PET-OMAD-S (machine-learned potential) run on HfZr2N3 (C2/m), C2/m order with 44% unlike pairs finished: modulus of rigidity (Hill average) = 139.9 GPa, VRH Young's modulus = 353.7 GPa, Poisson's ratio from the Hill-averaged bulk and shear moduli = 0.265, longitudinal sound speed in the polycrystalline material = 6.753 km s⁻¹, polycrystalline shear wave velocity = 3.821 km s⁻¹, θD from elastic constants = 558.2 K
MACE-MPA-0 (machine-learned potential) run on Zr2Ta5C7 (C2/m), +1.6% uniaxial strain along [001] finished: energy difference ΔE with respect to the unstrained lattice = 5.186 meV atom⁻¹, axial stress under uniaxial loading (tensile positive) = 8.822 GPa
rigid-ion Morse (force field) run on Ba2SnTiO6 (#225) finished: V/N = 13.4 Å³/atom
DFT (r2SCAN) run on MgCoGa3O7 (#67) finished: net magnetization = 0.00 μB per atom
DFT-PBEsol run on NiO (#131) finished: a = 2.782 Å, lattice constant c = 4.959 Å, calculated density = 6.462 g cm⁻³, mean nearest-neighbour distance = 1.863 Å, minimum first-shell distance around Ni = 1.863 Å, maximum first-shell Ni–neighbour separation r_max = 1.863 Å [experimental value: NiO (Fm-3m): density = 6.8 g/cm³ (theoretical density)]
PBE+U run on Na2CoO2F (#164) finished: net magnetization = 0.00 μB per atom
DFT-PBE run on monoclinic ZrO2 (P21/c), +2.25% biaxial strain in the (001) plane finished: V/N = 12.2 Å³/atom [experimental value: unstrained ZrO2 (P21/c): volume = 11.88 Å³/atom (diffraction)]
MACE-MPA-0 (machine-learned potential) run on In3Ga2Sb5 (R3m), -0.75% biaxial strain in the (0001) plane finished: energy difference ΔE with respect to the unstrained lattice = 1.093 meV atom⁻¹, mean in-plane stress (negative in compression) = -0.701 GPa
DFT-PBEsol run on ordered MoTa0.5Nb0.5O4 (#35), -4.5% biaxial strain in the (001) plane finished: density of electronic states g(E) within roughly 0.4 eV on either side of the Fermi level = 0.400 states/eV per atom
DFT-PBE run on GeTiO3 (#38) (remark: without LO-TO splitting) finished: highest optical phonon frequency at Γ = 671 cm-1
DFT-PBEsol run on RuCoNi2Al4 (Pmmm) finished: density of electronic states g(E) within roughly 0.2 eV on either side of the Fermi level = 0.376 states/eV per atom, DOS spin polarization near EF = 4.20 %, highest spin moment of any atom = 0.194 Bohr magnetons
PET-OMat-S (machine-learned potential) run on TiMoC (P3m1), -1.2% biaxial strain in the (10-10) plane finished: energy difference ΔE with respect to the unstrained lattice = 4.285 meV atom⁻¹, mean in-plane stress (negative in compression) = -4.617 GPa
DFT-PBEsol run on VAlO3 (#155), +1% uniaxial strain along [11-20] finished: mean lateral strain ε_lat = -0.318 %
PET-MAD-S 1.6 (machine-learned potential) run on Sc2YN3 (#139) finished: lowest optical phonon frequency at Γ (imaginary shown as negative) = 169.5 cm-1
PBE+D3(BJ) run on TaTe2 (#160) finished: V/N = 25.6 Å³/atom [experimental value: TaTe2 (C2/m): volume = 26.32 Å³/atom (diffraction)]
DFT (r2SCAN) run on rock-salt RbH (Fm-3m), -0.75% biaxial strain in the (001) plane finished: hole eff. mass (directional harmonic avg.) = 0.904 mₑ
DFT (r2SCAN) run on PdAuPb4 (#97), -1.2% biaxial strain in the (001) plane finished: density of electronic states g(E) within roughly 0.2 eV on either side of the Fermi level = 0.415 states/eV per atom, mean in-plane stress (negative in compression) = -0.878 GPa
DFT-PBEsol run on Sn2Si3Ge5 (I-4m2) finished: stiffness matrix element C44 = 51.48 GPa, Poisson's ratio from the Hill-averaged bulk and shear moduli = 0.237, Vickers hardness HV from an empirical formula = 6.525 GPa, longitudinal sound speed in the polycrystalline material = 5.136 km s⁻¹, polycrystalline shear wave velocity = 3.014 km s⁻¹, θD from elastic constants = 345.3 K
SevenNet-0 (machine-learned potential) run on FePtNi2 (#25) finished: V/N = 12.3 Å³/atom
SevenNet-0 (machine-learned potential) run on Zr3NbO8 (#166) finished: lowest optical phonon frequency at Γ (imaginary shown as negative) = 91.96 cm-1
DFT-PBEsol run on Ca2ZnN2 (I4/mmm), +0.8% biaxial strain in the (001) plane finished: a = 3.578 Å, lattice constant c = 12.43 Å, calculated density = 3.623 g cm⁻³, mean nearest-neighbour distance = 2.039 Å, minimum first-shell distance around Ca = 2.364 Å, maximum first-shell Ca–neighbour separation r_max = 2.538 Å [experimental value: unstrained Ca2ZnN2 (I4/mmm): a = 3.583, c = 12.658 Å]
DFT-PBE run on NiCu4Al5 (#12) finished: V/N = 13.9 Å³/atom
rVV10 run on ordered GaTe0.25Se0.75 (#156), +2.25% uniaxial strain along [11-20] (remark: doubtful: the gap is so narrow that the bands may be crossed or inverted) finished: calculated band gap Eg = 0.06 eV
DFT-PBE run on Sr2HfPbO6 (#225) finished: electron band mass = 0.31 mₑ